We ran r2SCAN meta-GGA on YSc2InN4 (space group I4/mmm) and found that its m$_e$* is 0.36 mₑ.

We ran DFT (PBEsol) on tetragonal TeSe$_2$ (space group #96) (+2% biaxial strain in the (110) plane) and found that its directional harmonic mean hole mass ⟨1/m$_h$*⟩⁻¹ is 0.479 mₑ.

We ran PBE+U on orthorhombic Gd$_3$Mn$_2$Ge$_3$ (space group #63) and found that its a-axis lattice constant is 4.289 Å, its b-axis length is 10.99 Å and its lattice parameter c is 14.32 Å.

When rhombohedral Co$_3$PtSi$_4$ (space group #146) is calculated with PET-OMat-S (machine-learned potential) (remark: without LO-TO splitting), the top zone-centre optical mode is 393 1/cm.

When cubic Laves phase YAl$_2$ is calculated with MACE-MPA-0 (machine-learned potential), the cell volume per atom is 20.4 Å³/atom.

When rhombohedral CaCN$_2$ (space group #166) (+1.2% uniaxial strain along [11-20]) is calculated with DFT (PBE), the directional harmonic mean hole mass ⟨1/m$_h$*⟩⁻¹ is 0.879 mₑ, the strain energy per atom is 0.431 meV per atom and the σ (uniaxial, tension positive) is 0.893 GPa.

We ran DFT-LDA on orthorhombic PtNiSi$_2$ (space group #31) (-2.4% biaxial strain in the (001) plane) and found that its mean density of states in a window of roughly ±0.2 eV centred on E$_F$ is 0.312 states/eV per atom and its mean in-plane stress (negative in compression) is -7.532 GPa.

We ran PBE+SOC on FeSi-type OsSi (space group P213) and found that its cell volume per atom is 13.8 Å³/atom. Measurements on it find a volume of 13.22 Å³/atom (diffraction).

We ran DFT (PBE) on hexagonal Pb$_3$Al (space group #187) (on the lattice of In3Al) and found that its mean density of states in a window of roughly ±0.2 eV centred on E$_F$ is 0.519 states/eV per atom and its average electron speed at the Fermi level is 10.30 10⁵ m/s.

When GaAs is calculated with DFT-LDA, the cell volume per atom is 22.2 Å³/atom. Measurements on it find a volume of 22.59 Å³/atom (diffraction).

When monoclinic CoNi$_3$Si$_4$ (space group #6) (+3% uniaxial strain along [010]) is calculated with DFT (PBE), the cell volume per atom is 12.1 Å³/atom.

When cubic CsLiCrO$_4$ (space group #216) (-3% biaxial strain in the (111) plane) is calculated with PET-MAD-S 1.6 (machine-learned potential), the lowest zone-centre optic mode frequency (negative when imaginary) is -82.92 1/cm.

When trigonal ordered Sn$_{0.5}$Si$_{0.125}$Ge$_{0.375}$ (space group #156) (+1.5% biaxial strain in the (0001) plane) is calculated with DFT (PBEsol), the cell volume per atom is 28.7 Å³/atom.

When trigonal YGaN$_2$ (space group #156) is calculated with vdW-DF2 (remark: without LO-TO splitting), the top zone-centre optical mode is 562 1/cm.

When tetragonal ordered Zr$_{0.5}$Hf$_{0.5}$O$_2$ (space group #115) (at 12 GPa) is calculated with DFT (PBE), the m$_e$* is 0.81 mₑ.

We ran DFT (PBE) on monoclinic ordered NiSi$_{0.75}$Ge$_{0.25}$ (space group #6) (+3% uniaxial strain along [100], other dimensions held) and found that its strain energy per atom is 8.638 meV per atom and its σ (uniaxial, tension positive) is 7.218 GPa.

We ran DFT (PBEsol) on rhombohedral SnGe$_2$N$_4$ (space group #160) (+1.2% shear strain between [1-100] and [11-20]) and found that its m$_e$* is 0.15 mₑ.

We ran PET-OMat-S (machine-learned potential) on CdZn2S2Te (space group P3m1) (-1% biaxial strain in the (11-20) plane) and found that its strain energy per atom is 1.407 meV per atom and its mean in-plane stress (negative in compression) is -0.905 GPa.

When monoclinic Cu$_2$ScAlO$_4$ (space group #12) (+1% uniaxial strain along [010]) is calculated with DFT (PBEsol), the strain energy per atom is 0.607 meV per atom and the σ (uniaxial, tension positive) is 1.966 GPa.

We ran PBE+SOC on AlB2-type ZrB$_2$ and found that its mean density of states in a window of roughly ±0.2 eV centred on E$_F$ is 0.100 states/eV per atom.

When orthorhombic ordered Mg$_{0.4}$Zn$_{0.6}$O (space group #44) is calculated with DFT (PBEsol) (remark: doubtful), the directional harmonic mean hole mass ⟨1/m$_h$*⟩⁻¹ is 0.759 mₑ.

We ran DFT (PBEsol) on trigonal ordered ZnS$_{0.75}$Te$_{0.25}$ (space group #156) and found that its formation energy per atom is -0.65 eV atom⁻¹.

When NbMoC2 (space group P4/mmm) is calculated with DFT (PBEsol), the lowest zone-centre optic mode frequency (negative when imaginary) is 168.7 1/cm.

When rhombohedral Mn$_2$PCl (space group #166) is calculated with DFT (PBE), the net magnetic moment μ is 0.00 μB per atom.